Computed values

Within PET-MAD-S 1.6 (machine-learned potential), Al2 As1 Ga1 Sb2 in Imm2 is found to have a shear modulus (Hill average) of 31.39 GPa, a Young's modulus (Hill average) of 79.11 GPa, a Poisson's ratio (Hill average) of 0.260, a Vickers hardness (empirical estimate) of 4.740 GPa, a longitudinal speed of sound in a polycrystal of 4.630 km/s and a transverse speed of sound in a polycrystal of 2.636 km/s. A (110)-oriented surface of CsCl-type iron monoaluminide (6.1 Å slab) was studied in GGA-PBE, where its magnetic moment equals 0.81 μB per atom. A (001)-oriented surface of B-tantalum pentoxide (5.4 Å slab) was studied in r²SCAN, where its electron affinity equals 4.66 eV. In the lab, Ta2O5 (phase not stated) shows an electron affinity of 3.3 eV. Zn substituting for Al in In3AlO6 in R3 (1 in 4) was studied in GGA-PBE, where its substitution energy equals 5.68 eV. Within GGA-PBE, a (001)-oriented surface of Ge1 Ru1 Ti1 in P4/nmm (18.2 Å slab) is found to have a density of states within about 0.2 eV of the Fermi level of 0.442 states/eV per atom. A neutral gallium antisite on the indium site (Ga_In) (site 2 of 3) in Ga1 In1 Sb2 in P3m1 (36-atom cell, chemical potentials of the pure elements) was studied in MACE-MPA-0 (machine-learned potential), where its formation energy equals -0.11 eV. A (010)-oriented surface of Ge1 O4 Si1 in P21/c (6.5 Å slab) was studied in PET-OMAD-S (machine-learned potential), where its surface energy equals 1.13 J/m². Within GGA-PBEsol, a (100)-oriented surface of tetragonal strontium titanate in I4/mcm (8.2 Å slab) is found to have an ionization energy of 6.21 eV. Experiment gives SrTiO3 (cubic perovskite, Pm-3m) an ionisation energy of 7.5 eV ((001) face, photoelectron spectroscopy). Within LDA, a neutral vacancy on the sulfur sublattice (v_S) (next to 3 Mo) in Mo1 S2 Se2 V1 in P3m1 (24 atoms/cell) is found to have a density of states within about 0.4 eV of the Fermi level of 0.503 states/eV per atom, a spin polarisation near the Fermi level of -0.42 %, a net spin moment of the cell of 0.128 μB and a largest spin moment on one atom of 0.033 μB. Within PBE0@PBE, a neutral vacancy on the silicon sublattice (V_Si) in orthorhombic silicon diselenide in Ibam (36-atom supercell at +1.5% (100) epitaxial strain) is found to have a computed widest gap near the Fermi level of 2.804 eV and a computed gap between filled and empty levels of 2.804 eV. Measurements on undoped SiSe2 (phase not stated) find a band gap of 2.4 eV. Within TPSS, Al5 As1 Ga3 Sb7 in P1 (remark: doubtful: it includes the strain energy of another functional's geometry) is found to have an energy of mixing from Ga3Al5Sb8 and Ga3Al5As8 in the Cm structure of 14.87 meV/atom. Within rev-vdW-DF2, a neutral selenium antisite on the tungsten site (Se_W) (site 3 of 3) in Mo1 S4 Se4 W3 in Pmm2 (24 atoms/cell) is found to have a mean outward shift of the defect site's first shell of neighbours of 0.143 Å and a largest shift of a host atom of 0.221 Å. Within GGA-PBE, zinc replacing gallium (Zn_Ga) (site 1 of 2) in Al1 Ga2 In1 O6 in R3 (1/8 substitution) is found to have a largest spin moment on one atom of 0.089 μB. Ge1 Sb2 Se2 Te2 in R3m was studied in r²SCAN, where its computed gap between filled and empty levels equals 0.138 eV. A neutral C-on-Ge antisite in a sheet of GeC (32-atom cell) was studied in r²SCAN, where its electron affinity equals 3.11 eV. The (11-20) surface of InAlAsSb in P3m1 (8.6 Å film) was studied in LDA, where its ionization energy equals 5.13 eV. Within AM05, a neutral vacancy on the tin sublattice (V_Sn) in Mo1 Sn2 in P6222 (27 atoms/cell) (remark: doubtful) is found to have a net spin moment of the cell of 0.096 μB. Sb2 Se2 Sn2 Te3 in Cm was studied in GGA-PBEsol, where its density equals 6.165 g/cm³, its mean distance to the nearest neighbour equals 2.870 Å, its lattice constant a equals 13.43 Å, its lattice constant b equals 6.019 Å, its lattice constant c equals 9.456 Å and its β of the conventional cell equals 133.9 °. Indium replacing silicon (In_Si) in 3C-silicon carbide (1/16 substitution) was studied in r2SCAN+D3(BJ) (remark: doubtful), where its net spin moment of the cell equals 0.297 μB and its largest spin moment on one atom equals 0.015 μB. Cadmium replacing arsenic (Cd_As) in a sheet of arsenic triiodide (AsI3) (1/8 substitution) was studied in GGA-PBEsol, where its work function equals 6.16 eV. B substituting for N (site 1 of 2) in Hf4CN3 in Cmmm (16.7% B) was studied in r²SCAN, where its lattice constant a equals 6.482 Å, its lattice constant b equals 9.162 Å, its lattice constant c equals 3.240 Å, its mean distance from the doped site to its 6 nearest neighbours equals 2.287 Å and its change in volume per atom equals 2.557 %. Within PET-OMAD-S (machine-learned potential), Al1 Ga1 In4 P6 in P1 is found to have a longitudinal speed of sound in a polycrystal of 5.113 km/s, a transverse speed of sound in a polycrystal of 2.759 km/s and an elastic Debye temperature of 319.7 K. h-zirconium ruthenium phosphide was studied in r²SCAN, where its computed band gap equals 0.00 eV. Experimentally, it has a band gap of 0 eV (a metal, no gap). Within GGA-PBE, a (001)-oriented surface of anatase-type zirconia (13.5 Å slab) is found to have a computed band gap of 3.10 eV. Measurements on bulk ZrO2 (phase not stated) find a band gap of 5.8 eV (indirect).